compound & space group & functional & bulk elastic modulus [GPa] & experiment \\
\hline
WC & P$\bar{6}$m2, #187 & r2SCAN & 404 & bulk modulus = 411.8 GPa (powder, synchrotron XRD in a diamond anvil cell to 50 GPa) \\
Ti$_5$Si$_3$ & P6$_3$/mcm, #193 & r2SCAN & 148 & bulk modulus = 140 GPa (single crystal, Hill average of elastic constants measured by resonance) \\
VN & P$\bar{6}$m2, #187 & r2SCAN & 359 & VN (Fm-3m): bulk modulus = 268 GPa (single crystal, film, Voigt-Reuss-Hill average of measured single-crystal elastic constants) \\
TiC & Fm$\bar{3}$m, #225 & r2SCAN & 263 & bulk modulus = 242 GPa (cubic, polycrystal, 293 K) \\